1. Ge2Si5C5Sn2 [R3m]: MACE-MPA-0 (machine-learned potential) polycrystalline shear modulus in the Voigt-Reuss-Hill approximation 52.37 GPa, E_Hill 135.9 GPa, elastic stiffness c11 164.0 GPa, elastic stiffness c12 62.58 GPa, elastic stiffness c13 81.71 GPa, elastic stiffness c33 255.2 GPa
2. ScMg3AlO6 [R3m]: MACE-MPA-0 (machine-learned potential) polycrystalline shear modulus in the Voigt-Reuss-Hill approximation 58.36 GPa, E_Hill 154.3 GPa, elastic stiffness c11 230.5 GPa, elastic stiffness c12 121.5 GPa, elastic stiffness c13 95.00 GPa, elastic stiffness c33 220.6 GPa
3. WZnGa2 [I-4m2]: DFT (r2SCAN) (remark: doubtful: differences from other cells or methods may come from unequal k-meshes, smearings or other settings) polycrystalline shear modulus in the Voigt-Reuss-Hill approximation 105.2 GPa, E_Hill 260.2 GPa, elastic stiffness c11 290.3 GPa, elastic stiffness c12 146.1 GPa, elastic stiffness c13 77.54 GPa, elastic stiffness c33 305.1 GPa
4. SrCo2B2 [Fddd]: PET-OMat-S (machine-learned potential) polycrystalline shear modulus in the Voigt-Reuss-Hill approximation 62.45 GPa, E_Hill 162.3 GPa, ν (Hill average) 0.300, longitudinal sound velocity v_l (polycrystalline) 6.147 km s⁻¹, polycrystalline shear wave velocity 3.288 km s⁻¹, Debye temperature from elastic wave velocities 464.3 K
5. AlOBr [Pmmn]: r2SCAN+D3(BJ) polycrystalline shear modulus in the Voigt-Reuss-Hill approximation 36.62 GPa, E_Hill 89.17 GPa, ν (Hill average) 0.217
6. MgAg2SiSe4 [I-42m]: DFT (r2SCAN) polycrystalline shear modulus in the Voigt-Reuss-Hill approximation 15.11 GPa, E_Hill 41.49 GPa, elastic stiffness c11 67.53 GPa, elastic stiffness c12 48.47 GPa, elastic stiffness c13 46.88 GPa
7. In4P3Bi [I-42m]: DFT (r2SCAN) polycrystalline shear modulus in the Voigt-Reuss-Hill approximation 28.68 GPa, E_Hill 73.87 GPa, elastic stiffness c11 83.73 GPa, elastic stiffness c12 45.11 GPa, elastic stiffness c13 45.40 GPa
8. Sr2Mg2SiGe [P21/m]: PET-OMAD-S (machine-learned potential) polycrystalline shear modulus in the Voigt-Reuss-Hill approximation 31.55 GPa, E_Hill 75.40 GPa, ν (Hill average) 0.195, longitudinal sound velocity v_l (polycrystalline) 4.840 km s⁻¹, polycrystalline shear wave velocity 2.980 km s⁻¹, Debye temperature from elastic wave velocities 333.6 K
9. InAl4Sb2As3 [I-4m2]: DFT (LDA) polycrystalline shear modulus in the Voigt-Reuss-Hill approximation 35.06 GPa, E_Hill 88.76 GPa, elastic stiffness c11 117.2 GPa, elastic stiffness c12 25.80 GPa, elastic stiffness c13 47.13 GPa
10. InB2Al2P5 [C2221]: SevenNet-0 (machine-learned potential) polycrystalline shear modulus in the Voigt-Reuss-Hill approximation 34.75 GPa, E_Hill 93.43 GPa, ν (Hill average) 0.344, empirically predicted hardness H_V 5.247 GPa, longitudinal sound velocity v_l (polycrystalline) 6.690 km s⁻¹, polycrystalline shear wave velocity 3.259 km s⁻¹
11. Cu2CdGeSe3Te [Cm]: PET-MAD-S 1.6 (machine-learned potential) polycrystalline shear modulus in the Voigt-Reuss-Hill approximation 21.27 GPa, E_Hill 56.68 GPa, ν (Hill average) 0.333, longitudinal sound velocity v_l (polycrystalline) 3.843 km s⁻¹, polycrystalline shear wave velocity 1.924 km s⁻¹, Debye temperature from elastic wave velocities 221.4 K
12. ZrGe3 [Cmcm]: PET-MAD-S 1.6 (machine-learned potential) polycrystalline shear modulus in the Voigt-Reuss-Hill approximation 62.11 GPa, E_Hill 154.9 GPa, ν (Hill average) 0.247, longitudinal sound velocity v_l (polycrystalline) 5.144 km s⁻¹, polycrystalline shear wave velocity 2.982 km s⁻¹, Debye temperature from elastic wave velocities 373.4 K
13. Li [I4/mmm]: CHGNet 0.3.0 (machine-learned potential) (remark: doubtful) polycrystalline shear modulus in the Voigt-Reuss-Hill approximation 8.35 GPa, E_Hill 21.93 GPa, ν (Hill average) 0.314, longitudinal sound velocity v_l (polycrystalline) 7.422 km s⁻¹, polycrystalline shear wave velocity 3.865 km s⁻¹, Debye temperature from elastic wave velocities 469.5 K [observed: Li (Im-3m): shear modulus = 2.83 GPa (acoustic pulse-echo), transverse speed of sound = 2.8 km/s; Li (bcc, Im-3m): Young's modulus = 11.5 GPa, Poisson's ratio = 0.36; Li (phase not stated): longitudinal speed of sound = 6030 m/s (83 K), Debye temperature = 344 K (limit as T approaches 0 K)]
14. Sb2S2Se [R-3m]: PET-MAD-S 1.6+D3(BJ) (machine-learned potential) polycrystalline shear modulus in the Voigt-Reuss-Hill approximation 20.34 GPa, E_Hill 51.42 GPa, elastic stiffness c11 75.51 GPa, elastic stiffness c12 23.99 GPa, elastic stiffness c13 23.17 GPa, elastic stiffness c33 45.24 GPa
15. HgCd4S5 [I-4]: Stillinger-Weber (force field) polycrystalline shear modulus in the Voigt-Reuss-Hill approximation 37.69 GPa, E_Hill 94.13 GPa, elastic stiffness c11 108.0 GPa, elastic stiffness c12 37.57 GPa, elastic stiffness c13 41.77 GPa, elastic stiffness c33 103.9 GPa
16. BaHfV2O8 [P-3m1]: CHGNet 0.3.0 (machine-learned potential) polycrystalline shear modulus in the Voigt-Reuss-Hill approximation 19.32 GPa, E_Hill 51.26 GPa, elastic stiffness c11 94.96 GPa, elastic stiffness c12 53.08 GPa, elastic stiffness c13 27.41 GPa, elastic stiffness c33 60.20 GPa
17. CrVNbN3 [I4mm]: SevenNet-0 (machine-learned potential) (remark: doubtful: it relaxed to a cell whose proportions differ from the given one's by over 8%) polycrystalline shear modulus in the Voigt-Reuss-Hill approximation 69.48 GPa, E_Hill 192.1 GPa, elastic stiffness c11 391.3 GPa, elastic stiffness c12 251.2 GPa, elastic stiffness c13 219.7 GPa, elastic stiffness c33 311.8 GPa
18. Rb2SeI6 [Fm-3m]: vdW-DF-C09 polycrystalline shear modulus in the Voigt-Reuss-Hill approximation 8.85 GPa, E_Hill 23.15 GPa, elastic stiffness c11 27.04 GPa, elastic stiffness c12 16.70 GPa, elastic stiffness c44 12.68 GPa, ν (Hill average) 0.308
19. CdCN2 [P63/mmc]: PET-OMat-S (machine-learned potential) polycrystalline shear modulus in the Voigt-Reuss-Hill approximation 26.48 GPa, E_Hill 72.09 GPa, elastic stiffness c11 110.9 GPa, elastic stiffness c12 53.39 GPa, elastic stiffness c13 68.48 GPa, elastic stiffness c33 225.5 GPa
20. Na2FeH4 [I4/mmm]: PET-OMat-S (machine-learned potential) polycrystalline shear modulus in the Voigt-Reuss-Hill approximation 38.45 GPa, E_Hill 90.09 GPa, elastic stiffness c11 113.3 GPa, elastic stiffness c12 23.66 GPa, elastic stiffness c13 16.83 GPa, elastic stiffness c33 77.99 GPa
21. NaAgCrO4 [I-4]: PET-MAD-S 1.6 (machine-learned potential) polycrystalline shear modulus in the Voigt-Reuss-Hill approximation 5.70 GPa, E_Hill 16.27 GPa, elastic stiffness c11 53.77 GPa, elastic stiffness c12 31.80 GPa, elastic stiffness c13 34.48 GPa, elastic stiffness c33 35.96 GPa
22. Ag4ScGaB2S8 [C2]: MACE-MPA-0 (machine-learned potential) polycrystalline shear modulus in the Voigt-Reuss-Hill approximation 17.50 GPa, E_Hill 48.24 GPa, ν (Hill average) 0.378, longitudinal sound velocity v_l (polycrystalline) 4.553 km s⁻¹, polycrystalline shear wave velocity 2.016 km s⁻¹, Debye temperature from elastic wave velocities 250.1 K
23. AuPbAs [P213]: PET-OMAD-S (machine-learned potential) polycrystalline shear modulus in the Voigt-Reuss-Hill approximation 14.43 GPa, E_Hill 40.66 GPa, elastic stiffness c11 97.60 GPa, elastic stiffness c12 62.46 GPa, elastic stiffness c44 12.65 GPa, ν (Hill average) 0.409
24. CsLi2I3 [P-4m2]: DFT (r2SCAN) polycrystalline shear modulus in the Voigt-Reuss-Hill approximation 6.98 GPa, E_Hill 18.03 GPa, elastic stiffness c11 25.04 GPa, elastic stiffness c12 6.83 GPa, elastic stiffness c13 11.42 GPa